[MS1] ordered Cs0.5Rb0.5BiS2 (C2), +3.6% shear strain between [100] and [010]: calculated minimum direct band gap = 2.244 eV
[GW (G0W0 from HSE06)] RbNaCaH4 (I4mm): calculated minimum direct band gap = 6.082 eV
[evGW0@r2SCAN] chalcopyrite silver indium sulfide: calculated minimum direct band gap = 1.476 eV [lab value: band gap 1.9 eV (chalcopyrite, 298 K, low-temperature form)]
[HSE] Ba3Hf2TiO9 (P-3m1): calculated minimum direct band gap = 4.410 eV
[HSE] bridgmanite (MgSiO3) (Pnma): calculated minimum direct band gap = 8.132 eV [lab value: MgSiO3 (enstatite, Pbca): band gap 8.8 eV (300 K, normal-incidence specular reflectance)]
[GGA-PBEsol] ordered PbSe0.5Te0.5 (R-3m), +1.5% biaxial strain in the (0001) plane: calculated minimum direct band gap = 0.439 eV [lab value: unstrained PbSe0.5Te0.5 (alloy, Fm-3m): band gap 0.3 eV (300 K, optical gap)]
[HSE] ordered In0.5Al2.5N2As (R3), +1.6% biaxial strain in the (0001) plane: calculated minimum direct band gap = 2.386 eV
[DFT-LDA] Ca3SrNb2O9 (P-3m1): calculated minimum direct band gap = 2.895 eV
[optB88-vdW] KRbCdZn2Se4 (Cm): calculated minimum direct band gap = 1.266 eV
[HSE] AlBN2 (R3m): calculated minimum direct band gap = 5.463 eV
[r²SCAN] chalcopyrite copper aluminum diselenide, +0.75% uniaxial strain along [110]: calculated minimum direct band gap = 1.480 eV [lab value: unstrained CuAlSe2 (I-42d): band gap 2.67 eV (direct)]
[rVV10] ordered Mg0.5Cd0.25Zn0.25O (Pmmm): calculated minimum direct band gap = 0.840 eV
[r²SCAN] Ba2Ca2O2SeTe (P3m1): calculated minimum direct band gap = 2.617 eV
[DFT-LDA] PbSb2Te4 (R-3m) (remark: doubtful: the gap is so narrow that the bands may be crossed or inverted): calculated minimum direct band gap = 0.036 eV
[HSE] LiAgB2Se4 (I-4), on the lattice of LiAgB2S4: calculated minimum direct band gap = 2.827 eV
[HSE] ordered Hg0.5Zn0.5Se (Pmc21): calculated minimum direct band gap = 0.980 eV
[r²SCAN] BaBi2B2O7 (R32): calculated minimum direct band gap = 3.206 eV
[r2SCANh] ordered Mg0.5Zn0.5O (Pmmn): calculated minimum direct band gap = 4.571 eV [lab value: Mg0.5Zn0.5O (alloy, P63mc): band gap 4.5 eV (film)]
[N12-SX] KLiCdTe2 (I-4m2), on the lattice of KLiMgTe2: calculated minimum direct band gap = 2.270 eV
[ωB97X] ordered Mg0.25Hg0.25Zn0.5Se (P3m1), on the lattice of MgHgZn2S4: calculated minimum direct band gap = 6.208 eV
[HSE06+D3(BJ)] W4S3Se5 (P3m1): calculated minimum direct band gap = 1.139 eV
[HISS] Y3ScO6 (R-3), -1% uniaxial strain along [11-20]: calculated minimum direct band gap = 7.018 eV
[r²SCAN] ordered Ga0.5Al0.5P0.5As0.5 (R3m), -3% uniaxial strain along [0001], other dimensions held: calculated minimum direct band gap = 1.496 eV
[evGW0@r2SCAN] Li2MgI4 (C2/m): calculated minimum direct band gap = 5.540 eV
[MN12-SX] SrPbF6 (strontium hexafluoroplumbate) (R-3), on the lattice of BaPbF6: calculated minimum direct band gap = 5.558 eV
[r2SCAN50] HP1-silicon disulfide, at 4 GPa: calculated minimum direct band gap = 6.183 eV
[HSE] RbIn2TlSe4 (P-6m2): calculated minimum direct band gap = 1.686 eV
[DFT-LDA] RbLiCdS2 (I-4m2): calculated minimum direct band gap = 1.911 eV
[r²SCAN] RbCsCaH4 (I4mm): calculated minimum direct band gap = 3.563 eV
[r2SCAN+rVV10] WTe2 (tungsten ditelluride) (R3m), +3% biaxial strain in the (0001) plane: calculated minimum direct band gap = 0.864 eV
[HSE] CsMgZn3P3 (Pmm2): calculated minimum direct band gap = 1.296 eV, direction-averaged hole mass m_h (harmonic mean) = 0.439 m_e
[HSE] BaScSiF (P4/nmm), +0.75% biaxial strain in the (100) plane: calculated minimum direct band gap = 1.405 eV, strain energy per atom = 0.770 meV atom⁻¹, average in-plane normal stress (+ tensile, − compressive) = 0.646 GPa